Computed values

compound  symmetry  case  experiment  theory  remark  result
monoclinic La₂MgNiO₆ (lanthanum magnesium nickel oxide)  C2/m  -  -  r2SCAN+U  -  density 6.65 g/cm³; energy above competing phases -9 meV/atom
inverse Heusler Fe₂CoGa  -  -  Fe2CoGa (L2_1, Fm-3m): saturation moment per atom = 1.27 μB  DFT-r2SCAN  -  largest atomic moment 2.79 μB; magnetisation 1.59 T; size of the spin polarisation at Fermi level 51 %; lead of parallel spins over the best other order 104 meV per magnetic atom
tetragonal CdIn₂Te₄ (cadmium indium telluride)  I-42m  -  CdIn2Te4 (I-4): volume = 34.10 Å³/atom (diffraction)  r2SCAN+rVV10  -  volume 35.1 Å³ per atom
cubic K₂NiBr₆ (potassium nickel bromide)  Fm-3m  -  -  r2SCAN+rVV10  -  magnetic moment 0.44 μB per atom
tetragonal Ti₄Sb₂N  I4/mmm  -  -  DFT-r2SCAN  -  largest atomic moment 0.64 μB; magnetisation 0.00 T; size of the spin polarisation at Fermi level 0.0 %; lead of parallel spins over the best other order -23 meV per magnetic atom
orthorhombic GdGaO₃ (gadolinium gallium oxide)  Pnma  -  -  DFT-r2SCAN  -  calculated least direct gap 4.71 eV
V6O7  Fm-3m  -  -  DFT-r2SCAN  -  formation energy -2.37 eV per atom
hexagonal intermetallic Th₂CdAl₃  P6/mmm  -  -  DFT-r2SCAN  -  magnetic moment 0.00 μB per atom
beta-CsBiS₂  -  -  -  r2SCAN+rVV10  -  density 4.88 g/cm³; energy above competing phases 54 meV/atom; cohesive energy 3.25 eV/atom
orthorhombic MnThTe₃ (manganese thorium telluride)  Cmcm  -  -  r2SCAN+rVV10  -  largest atomic moment 4.36 μB; magnetisation 0.00 T; lead of parallel spins over the best other order -20 meV per magnetic atom
tetragonal Rb₄NaCr₃F₁₂ (rubidium sodium chromium fluoride)  I4₁md  -  -  a study of an altermagnet's splitting in HSE06 (with r2SCAN+U's k-mesh correction)  from a coarse k-mesh  mean altermagnetic splitting in HSE06 0.048 eV
orthorhombic KPbVO₄ (potassium lead vanadium oxide)  Cmcm  nonmagnetic calculation  -  r2SCAN+U  -  formation energy -2.14 eV per atom
hexagonal intermetallic CoPt  P6₃/mmc  -  CoPt (P4/mmm): volume = 13.34 Å³/atom (diffraction)  DFT-PBE  -  volume 13.7 Å³ per atom
Mn2CrTcO6  P1  -  -  r2SCAN+U  -  formation energy -1.99 eV per atom
trigonal ZrVSe₂ (zirconium vanadium selenide)  P-3m1  -  -  DFT-r2SCAN  -  magnetic moment 0.00 μB per atom
K4OBr2  I4/mmm  -  -  DFT-HSE06  -  calculated least direct gap 2.20 eV
monoclinic MgNiF₅ (magnesium nickel fluoride)  C2/c  -  -  r2SCAN+U  -  magnetic moment 0.00 μB per atom
monoclinic KNaV₂O₆ (potassium sodium vanadium oxide)  C2  -  KNaV2O6 (C2/c): volume = 15.07 Å³/atom (296 K, diffraction)  r2SCAN+U  -  volume 15.5 Å³ per atom
Tl2MnCl5  P4/mmm  -  -  r2SCAN+U+rVV10  -  density 4.72 g/cm³; energy above competing phases 65 meV/atom
triclinic LiGaBO₃  P-1  -  -  DFT-HSE06  -  magnetic moment 0.00 μB per atom
rhombohedral GdI₃ (gadolinium iodide)  R-3  -  -  r2SCAN+rVV10  -  magnetic moment 0.00 μB per atom
tetragonal intermetallic Cs₅AuSn₄  P4/n  -  -  DFT-r2SCAN  -  formation energy -0.34 eV per atom
cubic LiNi₃C (lithium nickel carbide)  Pm-3m  -  -  DFT-PBE  -  density 6.12 g/cm³; cohesive energy 4.81 eV/atom; states at Fermi level 1.00 per eV per atom
monoclinic La₃SnS₃ (lanthanum tin sulfide)  C2  -  -  DFT-HSE06  -  calculated band gap 0.42 eV
orthorhombic TlGdMg₂O₅ (thallium gadolinium magnesium oxide)  Cmcm  -  -  DFT-r2SCAN  -  volume 12.0 Å³ per atom
monoclinic LiFe₂F₆ (lithium iron fluoride)  C2  -  -  r2SCAN+U  -  formation energy -2.69 eV per atom
triclinic Ag₃F₈ (silver fluoride)  P-1  -  Ag3F8 (P21/c): volume = 13.71 Å³/atom (diffraction)  DFT-r2SCAN  -  volume 15.1 Å³ per atom
cubic Tl₂CaO₄ (thallium calcium oxide)  Fd-3m  -  -  r2SCAN+rVV10  -  shear modulus 27 GPa; Young's modulus 76 GPa
KTlPb2S3  C2  -  -  r2SCAN+rVV10  -  density 6.49 g/cm³; cohesive energy 3.39 eV/atom
monoclinic intermetallic TbPd₅In₄  C2/m  -  -  DFT-PBE  -  shear modulus 27 GPa; Young's modulus 75 GPa
Si6C8N3F15  P3  -  -  r2SCAN+rVV10  -  density 2.49 g/cm³; energy above competing phases 29 meV/atom; cohesive energy 5.88 eV/atom
MnAsO4  C2/c  element: Li  -  r2SCAN+U  -  mean binding energy of Li in the voids 3.55 eV per atom; mean voltage on filling with Li 3.55 V; swelling on filling with Li 11.2 %; Li atoms taken up per formula unit 1; energy above rivals once filled with Li -7 meV per atom